## NaInSnO4 in I-4
DFT-PBEsol results
lowest ω_opt(Γ) (< 0 if imaginary): 129.1 1/cm
mean clamped-ion dielectric constant: 3.373
direction-averaged n(0): 1.837
extraordinary minus ordinary refractive index: 0.072

## AsGa in I4mm
hybrid DFT (HSE06) results
lowest ω_opt(Γ) (< 0 if imaginary): 152.2 1/cm

## ordered Si₀.₅Ge₀.₅ in P6₃mc
DFT (LDA) results
lowest ω_opt(Γ) (< 0 if imaginary): 61.23 1/cm

## BaAgSi in P63/mmc
hybrid DFT (HSE06) results
lowest ω_opt(Γ) (< 0 if imaginary): 60.32 1/cm

## Cu₂O₂Sr in I4₁/amd, uniaxial [001] strain of -1%
DFT-PBEsol results
lowest ω_opt(Γ) (< 0 if imaginary): 53.14 1/cm
lattice thermal conductivity at room temperature, averaged over x, y and z: 1.964 W/m·K
lattice contribution to the thermal conductivity normal to the c axis at room temperature: 1.833 W/m·K
κL,c(300 K): 2.224 W/m·K
lattice thermal conductivity (κxx + κyy + κzz)/3 at room temperature with one isotope per element: 1.969 W/m·K

## PtS₆SnTi in R3, at 6 GPa
PET-MAD-S 1.6+D3(BJ) (machine-learned potential) results
lowest ω_opt(Γ) (< 0 if imaginary): 72.02 1/cm

## ordered Cd₀.₂Zn₀.₈S in R3m
PET-OMAD-S (machine-learned potential) results
lowest ω_opt(Γ) (< 0 if imaginary): 38.17 1/cm
lattice thermal conductivity at room temperature, averaged over x, y and z: 11.96 W/m·K
lattice contribution to the thermal conductivity normal to the c axis at room temperature: 13.67 W/m·K
κL,c(300 K): 8.537 W/m·K
lattice thermal conductivity (κxx + κyy + κzz)/3 at room temperature with one isotope per element: 12.76 W/m·K

## Ga₂In₃P₃Sb₂ in R3m
DFT-PBEsol results
lowest ω_opt(Γ) (< 0 if imaginary): 24.00 1/cm

## AlBiO₆Zn₂ in R3
DFT-PBEsol results
lowest ω_opt(Γ) (< 0 if imaginary): 118.9 1/cm

## NiV in P2₁/m, uniaxial [010] strain of +1.6%
SevenNet-l3i5 (machine-learned potential) results
lowest ω_opt(Γ) (< 0 if imaginary): 101.3 1/cm

## AgAl₃Ni₂ in Cmmm
DFT (LDA) results
lowest ω_opt(Γ) (< 0 if imaginary): 64.53 1/cm

## CdHg₂S₅Zn₂ in Imm2
PET-OMAD-S (machine-learned potential) results
lowest ω_opt(Γ) (< 0 if imaginary): 18.13 1/cm
lattice thermal conductivity at room temperature, averaged over x, y and z: 1.628 W/m·K
lattice thermal conductivity (κxx + κyy + κzz)/3 at room temperature with one isotope per element: 1.661 W/m·K

## F₆In₂RbY in R3
SevenNet-0 (machine-learned potential) results
lowest ω_opt(Γ) (< 0 if imaginary): 36.84 1/cm

## AlBa₂Cu in R3m
hybrid DFT (HSE06) results
lowest ω_opt(Γ) (< 0 if imaginary): 52.80 1/cm

## CrW2 in C2/m, on the lattice of VW2
hybrid DFT (HSE06) results
lowest ω_opt(Γ) (< 0 if imaginary): 121.3 1/cm

## TaSe2H in R3m
rev-vdW-DF2 results
lowest ω_opt(Γ) (< 0 if imaginary): 152.7 1/cm

## InSSe in P2₁/c
DFT (r2SCAN) results
lowest ω_opt(Γ) (< 0 if imaginary): 44.64 1/cm
lattice thermal conductivity at room temperature, averaged over x, y and z: 2.239 W/m·K
lattice thermal conductivity (κxx + κyy + κzz)/3 at room temperature with one isotope per element: 2.249 W/m·K

## tetragonal AgGaS₂, +3% (110) biaxial strain, out-of-plane dimension fixed
PET-OMat-S (machine-learned potential) results
lowest ω_opt(Γ) (< 0 if imaginary): 35.72 1/cm

## Cu3Ti-type Cu₃Sn
SevenNet-l3i5 (machine-learned potential) results
lowest ω_opt(Γ) (< 0 if imaginary): 77.19 1/cm

## Si in Ia-3, biaxially strained by -1% in the (001) plane
DFT-PBEsol results
remark: metallic, and in good metals electrons carry most of the heat; the lattice part leaves out scattering by electrons, so may be too high
lowest ω_opt(Γ) (< 0 if imaginary): 144.4 1/cm
lattice thermal conductivity at room temperature, averaged over x, y and z: 9.845 W/m·K
lattice thermal conductivity (κxx + κyy + κzz)/3 at room temperature with one isotope per element: 9.940 W/m·K
observed: unstrained Si (Ia-3): thermal conductivity = 20 W/(m K) (polycrystal, 300 K, measured total)

## Mo₂S₂SeTe in Cm
HSE06+D3(BJ) results
lowest ω_opt(Γ) (< 0 if imaginary): 115.9 1/cm

## 27R-SiC in R3m
MACE-MPA-0 (machine-learned potential) results
lowest ω_opt(Γ) (< 0 if imaginary): 93.07 1/cm

## Pd₃Pt₆ScY₂ in C2/m, biaxially strained by -0.75% in the (010) plane
PET-MAD-S 1.6 (machine-learned potential) results
lowest ω_opt(Γ) (< 0 if imaginary): 69.56 1/cm

## BiBrS in P2₁/m, biaxially strained by +0.8% in the (100) plane
r2SCAN+D3(BJ) results
lowest ω_opt(Γ) (< 0 if imaginary): 38.48 1/cm